[HSE06] Ga2EuTe4 (No. 66): calculated electronic band gap = 0.85 eV; vs lab value: Ga2EuTe4 (Imma): band gap = 1.1 eV (powder, 295 K, diffuse reflectance)
[HSE06] Ir3TeBr7 (No. 8): calculated electronic band gap = 2.09 eV
[HSE06] AlLu3O6 (No. 36): calculated electronic band gap = 5.75 eV
[HSE06] ZrBa2GeO6 (No. 225): calculated electronic band gap = 5.68 eV
[PBE] Ni2NbB2C (No. 139): calculated electronic band gap = 0.00 eV
[PBE] USr7Ge8 (No. 35): calculated electronic band gap = 0.00 eV
[r2SCAN+rVV10] TiBa2S4 (No. 62): calculated electronic band gap = 2.40 eV
[PBE] ThLaAs2S2 (No. 99): calculated electronic band gap = 0.00 eV